SnSiO$_{4}$ in P$\bar{4}$2$_{1}$m, (100) slab, 6.7 Å thick layer / HSE06@PBE / valence band maximum below the vacuum level 9.05 eV
1T-PtSe2 in P-3m1, sheet, 2 layers / PBEsol / valence band maximum below the vacuum level 4.84 eV
hafnium dioxide (HfO$_{2}$) in P2$_{1}$2$_{1}$2, (010) slab, 5.1 Å thick layer / LDA / valence band maximum below the vacuum level 5.21 eV
MgZnO$_{2}$ in P3m1, (11$\bar{2}$0) slab, 4.9 Å thick layer / HSE06@PBE / valence band maximum below the vacuum level 7.15 eV
Si3C2Ge in C2221, (110) surface, 13.6 Å film / PBE / valence band maximum below the vacuum level 4.58 eV
Sn$_{2}$NBr, sheet / SCAN / valence band maximum below the vacuum level 5.60 eV
β-germanium(IV) nitride in P6$_{3}$/m, (0001) slab, 4.7 Å thick layer / HSE06@PBE / valence band maximum below the vacuum level 6.94 eV
tetragonal AGS, (110) slab, 7.9 Å thick layer / LDA / valence band maximum below the vacuum level 6.13 eV
Ge4H, sheet / BLYP / valence band maximum below the vacuum level 4.16 eV
C in Fd-3m, (111) surface, 4.1 Å film, hydrogen-capped / PBE+D3(BJ) / valence band maximum below the vacuum level 4.13 eV
orthorhombic tin(II) selenide in Pnma, sheet, N = 4 layers / HSE06@PBE / valence band maximum below the vacuum level 4.61 eV; vs experiment: SnSe (orthorhombic (GeS-type, Pnma)): ionisation energy = 4.92 eV ((100) face, XPS secondary cut-off)
Mo$_{2}$S$_{3}$Se in P2$_{1}$/m, sheet, N = 2 layers / optB88-vdW / valence band maximum below the vacuum level 5.25 eV
BiSbSeTe$_{2}$ in R3m, sheet, 1L / r2SCAN+D3(BJ) (remark: doubtful) / valence band maximum below the vacuum level 5.34 eV
In5P3As2 in R3m, (11-20) surface, 4.3 Å film / r2SCAN / valence band maximum below the vacuum level 5.51 eV
HfPtS$_{4}$ in P2/m, sheet, 1L / r2SCAN+rVV10 (remark: doubtful: the cell's symmetry or starting geometry may have kept it from a lower structure) / valence band maximum below the vacuum level 6.30 eV
WMoSe$_{3}$Te in Pmn2$_{1}$, sheet, N = 2 layers / HSE06@PBE (remark: doubtful) / valence band maximum below the vacuum level 5.39 eV